Simulation summary

Within PBE, the (0 0 1) surface plane of Si (silicon) (13.6 Å film, hydrogen-capped) is found to have an ionization potential (IP) of 4.93 eV. The (11-20) surface of NaBiS2 in R-3m (12.2 Å film) was studied in PBE+D3(BJ), where its ionization potential (IP) equals 4.57 eV. Within HSE06@PBE, a sheet of InGa5Se4S2 in Cm (2 layers) (remark: doubtful) is found to have an ionization potential (IP) of 6.00 eV. the ordered Mg0.25Zn0.75O(0 1 0) surface in Cm (4.9 Å film) was studied in PBEsol, where its ionization potential (IP) equals 5.83 eV. A sheet of In6Se5S in Cm (2 layers) was studied in PBE+D3(BJ) (remark: doubtful), where its ionization potential (IP) equals 5.74 eV. A (100) film of MgSiO3 (magnesium metasilicate) (about 10 Å thick (on the ordered crystal's own axes), with Ge for the outermost Si) was studied in vdW-DF2, where its ionization potential (IP) equals 6.97 eV. Within LDA, a sheet of BiSbSeTe2 in C2/m (2 layers) is found to have an ionization potential (IP) of 5.17 eV. Within HSE06@PBE, a sheet of rhombohedral bismuth telluride (2 layers) is found to have an ionization potential (IP) of 5.26 eV. In experiments on Bi2Te3 (R-3m), the ionisation energy is 5.3 eV (photoemission threshold). The (1 0 0) surface plane of HfO2 (hafnium oxide) in Pca21 (5.2 Å film) was studied in PBE, where its ionization potential (IP) equals 7.39 eV. Within r2SCAN+D3(BJ), a sheet of MoTe4Br in P-1 (1 layer) is found to have an ionization potential (IP) of 5.34 eV. Within revPBE+D3(BJ), a sheet of ordered SnTe0.25S0.75Se in P3m1 (2 layers) (remark: doubtful) is found to have an ionization potential (IP) of 5.67 eV. Within LAK, the ordered Hg0.5Zn0.5Se0.5Te0.5(11-20) surface in P3m1 (4.3 Å film) is found to have an ionization potential (IP) of 5.80 eV. Within r2SCAN, the (1 1 0) surface plane of GaAs (gallium arsenide) (10.1 Å film) is found to have an ionization potential (IP) of 5.16 eV. In experiments on the (110) surface of GaAs (F-43m), the ionisation energy is 5.4 eV (single crystal, (110) face, cleaved surface, photoelectric yield spectra). the ilmenite-type magnesium metagermanate(0001) surface (4.6 Å film) was studied in r2SCAN, where its ionization potential (IP) equals 5.29 eV. Within PBE, the (1 0 0) surface plane of argutite (germanium dioxide) (4.4 Å film) is found to have an ionization potential (IP) of 8.65 eV. the wurtzite copper(I) chloride(10-10) surface (6.6 Å film) was studied in PBE, where its ionization potential (IP) equals 5.17 eV. Within PBEsol, the ordered In0.5Al0.5As0.5Sb0.5(11-20) surface in R3m (3.9 Å film) is found to have an ionization potential (IP) of 4.93 eV. The (100) surface of Na4ZrCO6 in C2 (9.3 Å film) was studied in PBE, where its ionization potential (IP) equals 4.34 eV. Within PBE, the Si2P2S(0 1 0) surface in Cmc21 (12.5 Å film) is found to have an ionization potential (IP) of 5.49 eV. Within BLYP, the chalcopyrite BeSnP2(1 1 0) surface (5.7 Å film) is found to have an ionization potential (IP) of 5.06 eV. Within WC, the (1 1 0) surface plane of stishovite (silica) (8.9 Å film) is found to have an ionization potential (IP) of 7.72 eV. In experiments on SiO2 (amorphous), the ionisation energy is 9.4 eV. Within r2SCAN, a sheet of ordered In0.5Ga0.5Te (remark: doubtful) is found to have an ionization potential (IP) of 5.64 eV. Within PBE+D3(BJ), a sheet of BiSbS3 in C2/m (1 layer) is found to have an ionization potential (IP) of 5.90 eV. A neutral In-on-Ga antisite in a sheet of ordered In0.5Ga0.5Se (48-atom cell) was studied in LDA (remark: doubtful), where its ionization potential (IP) equals 5.46 eV. The (11-20) surface of GeS in R3m (3.8 Å film) was studied in HSE06@PBE, where its ionization potential (IP) equals 5.36 eV. Experiment gives GeS (orthorhombic layered, Pnma) an ionisation energy of 5.74 eV (XPS). Within LDA, a sheet of BN (boron nitride) in P-6m2 (2 layers) (remark: doubtful) is found to have an ionization potential (IP) of 6.14 eV. Within PBEsol, a sheet of α-lead(II) oxide in P4/nmm (5 layers) is found to have an ionization potential (IP) of 4.04 eV. Within HSE06@PBE, the ordered Sn0.5Ge0.5Te(0 1 0) surface in Cm (4.3 Å film) is found to have an ionization potential (IP) of 4.48 eV. the ordered Cd0.5Zn0.5Te(0 1 0) surface in Cm (6.6 Å film) was studied in PBEsol, where its ionization potential (IP) equals 5.23 eV. The (010) surface of GeSi4C in Cm (3.6 Å film) was studied in PBEsol, where its ionization potential (IP) equals 5.05 eV. Within PBE+D3(BJ), a sheet of Sb2SeSTe in P2/m (2 layers) is found to have an ionization potential (IP) of 5.33 eV. Within RPBE, the (110) surface of LiCuO in I4/mmm (12.0 Å film) is found to have an ionization potential (IP) of 3.84 eV.